First-principles data

Q: What does PBE0@PBE give for 14H-CSi (pressurized to 5 GPa)?
A: The calculated electronic band gap is 3.39 eV.
Measurements on CSi (2H, P63mc) at ambient pressure find a band gap of 3.3 eV.

Task: estimate the GW (G0W0 from PBE) result for AlAs3In2 in I-4m2 (-3% [110] uniaxial strain).
Answer: calculated electronic band gap 0.86 eV

Q: What does DFT-HSE06 give for Ge2SbScTe5 in P3m1?
A: The calculated electronic band gap is 0.65 eV.

Task: estimate the DFT-PBEsol result for BaO9Sn3Sr2 in P4/mmm.
Answer: calculated electronic band gap 1.10 eV

Q: What does HSEsol give for Y2ScTaO7 in Cmmm (on the lattice of La2ScTaO7)?
A: The calculated electronic band gap is 4.51 eV.

Q: What does DFT-PBE give for GeO8Si2Zr in C2?
A: The calculated electronic band gap is 4.50 eV.

Task: estimate the DFT-PBE result for Ga4Sb3As in Cm (+2% biaxial strain in the (001) plane, other dimensions held).
Answer: calculated electronic band gap 0.00 eV
Experiment gives unstrained GaAs0.25Sb0.75 (alloy, F-43m) a band gap of 0.68 eV (polycrystal, 300 K, optical).

Q: What does DFT-r2SCAN give for MgCuO2 in I41/amd?
A: The calculated electronic band gap is 0.00 eV.

Task: estimate the GW (G0W0 from PBEsol) result for MgO4Zn3 in Pmm2.
Answer: calculated electronic band gap 2.28 eV
When Mg0.25Zn0.75O (alloy, wurtzite, P63mc) is measured, the band gap is 3.8 eV (film, 300 K, optical absorption).

Task: estimate the DFT-PBE result for B2 AlNi (uniaxially strained by +3.6% along [001], zero transverse strain).
Answer: calculated electronic band gap 0.00 eV
In experiments on unstrained AlNi (CsCl structure, Pm-3m), the band gap is 0 eV (metallic, no gap).

Q: What does DFT-PBE give for N3NbTaZr in Imm2 (uniaxially strained by +1% along [100], zero transverse strain)?
A: The calculated electronic band gap is 0.00 eV.

Q: What does DFT-PBE give for O6Sr2TiZr in Fm-3m (uniaxially strained by -3% along [001], zero transverse strain)?
A: The calculated electronic band gap is 2.40 eV.